DFT results

When unstrained CaO (Fm-3m) is measured, the band gap is 6.9 eV (direct, optical). PBE gives rock-salt quicklime (lattice parameters set to CdO values) a calculated band gap of 3.63 eV.
HSE06 predicts that Cd2STe (P-4m2) has a calculated band gap of 1.39 eV.
vdW-DF-C09 gives NaBiSe<sub>2</sub> (sodium bismuth selenide) (#166) a calculated band gap of 1.20 eV.
HSE06 predicts that ordered AlSb<sub>0.25</sub>P<sub>0.75</sub> (#215) has a calculated band gap of 1.16 eV.
HSE06 predicts that K3OI (Pm-3m) (at 6 GPa) has a calculated band gap of 2.90 eV.
Measurements on unstrained Rb (Im-3m) find a band gap of 0 eV (a metal, no gap). LDA predicts that rubidium (#229) (+1.6% biaxial strain parallel to (001), zero out-of-plane strain) has a calculated band gap of 0.00 eV.
Experiment gives Cu2O (Pn-3m) a band gap of 2.16 eV. WC predicts that copper(I) oxide (#224) has a calculated band gap of 0.48 eV.
Experiment gives unstrained NbSiAs (PbFCl type, P4/nmm) a band gap of 0 eV (a metal, no gap). PBE predicts that NbSiAs (#129) (ε<sub>biax</sub> = +1% in the (001) plane) has a calculated band gap of 0.00 eV.
WC gives RuCuTi2 (P4/mmm) a calculated band gap of 0.00 eV.
In the lab, unstrained PtAl2 (Fm-3m) shows a band gap of 0 eV (a metal, no gap). PBE gives fluorite-type platinum dialuminide (#225) (ε<sub>biax</sub> = +2.4% in the (110) plane) a calculated band gap of 0.00 eV.
rev-vdW-DF2 predicts that Pd3Pb (Pm-3m) has a calculated band gap of 0.00 eV.
Experimentally, MgSiO3 (enstatite, Pbca) has a band gap of 8.8 eV (300 K, normal-incidence specular reflectance). HSE06@PBE predicts that akimotoite (magnesium metasilicate) has a calculated band gap of 8.00 eV.
In experiments on unstrained AuIn2 (Fm-3m), the band gap is 0 eV (a metal, no gap). r2SCAN predicts that intermetallic AuIn<sub>2</sub> (#225) (ε<sub>biax</sub> = -2% in the (001) plane) has a calculated band gap of 0.00 eV.
In the lab, TaB2 (P6/mmm) at ambient pressure shows a band gap of 0 eV (metallic, no gap). r2SCAN predicts that AlB2-type tantalum diboride (under 3 GPa) has a calculated band gap of 0.00 eV.
HSE06@PBE predicts that ordered CsI<sub>0.25</sub>Br<sub>0.75</sub> (#229) has a calculated band gap of 5.27 eV.
When AgCl (Fm-3m) is measured, the band gap is 3.2 eV (rock-salt, 300 K, indirect). r2SCAN gives rock-salt silver(I) chloride (#225) a calculated band gap of 1.43 eV.